Simulation summary

[SevenNet-0 (machine-learned potential)] SrFe2O6 (P-31m) (remark: not the ground state): VRH shear modulus G = 22.29 GPa, E_VRH = 59.40 GPa, elastic tensor component C11 = 108.8 GPa, elastic tensor component C12 = 55.75 GPa, elastic tensor component C13 = 37.00 GPa, elastic tensor component C33 = 72.87 GPa
[PBEsol+D3(BJ)] wurtzite CdTe: average volume per atom = 33.2 Å3/atom [experiment: CdTe (F-43m): volume 34.01 Å³/atom (diffraction)]
[BEEF-vdW] ordered In0.5Ga0.5Se (P3m1, #156): lowest optical-branch frequency at the BZ center (negative for an imaginary mode) = 16.74 cm^-1
[DFT (r2SCAN)] Al2PAsO8 (Cmmm, #65), under +1.2% shear between [001] and [100]: strain energy per atom = 0.942 meV/atom, shearing stress (τ) = 2.962 GPa
[rev-vdW-DF2] GaZnIr2 (P4/mmm, #123): average volume per atom = 13.8 Å3/atom
[DFT (r2SCAN)] Ag3CoC6As6 (P-31m, #162): density = 3.929 g/cm3, ⟨dNN⟩ = 1.855 angstrom, cell length c = 8.149 angstrom, As-site bond distance averaged over the first neighbor shell = 1.699 angstrom
[hybrid DFT (HSE06)] MoNAs (C2/m, #12): theoretical bandgap = 0.00 eV
[r2SCAN+SOC] GaAu2Zr (I4/mmm, #139): formation energy = -0.49 eV per atom
[hybrid DFT (HSE06)] In2ZnGeN4 (I-42m, #121): average volume per atom = 13.3 Å3/atom
[hybrid DFT (HSE06)] IrTiZr (Imma, #74): electronic density of states near the Fermi level (within about 0.2 eV) = 0.539 states/eV per atom
[DFT-PBEsol] Sn3Rh5 (Cmmm, #65): average volume per atom = 15.7 Å3/atom
[r2SCAN0] VAsP (C2/m, #12) (remark: doubtful): theoretical bandgap = 0.40 eV